DFT results

When AgScZr$_{2}$ [P4mm] is calculated with MACE-MPA-0 (machine-learned potential), the bulk modulus B$_{0}$ is 79 GPa.

When WO2Cl2 [Pmc21] (-3% biaxial strain in the (100) plane) is calculated with HSE, the calculated direct band gap is 2.594 eV. As measured, unstrained WO2Cl2 (Cc) has a band gap of 2.8 eV (UV-vis diffuse reflectance).

We ran DFT-LDA on KVBr$_{6}$ [F-43m] and found that its Hill shear modulus is 3.33 GPa, its polycrystalline Young's modulus (Hill) is 9.45 GPa, its single-crystal elastic constant C11 is 21.45 GPa, its single-crystal elastic constant C12 is 18.98 GPa, its single-crystal elastic constant C44 is 6.29 GPa and its Γ-point frequency of the computational cell's topmost phonon branch is 215.8 cm⁻¹.

We ran PBE0+SOC on In3GaAl2Sb6 [P-4m2] and found that its calculated direct band gap is 1.285 eV.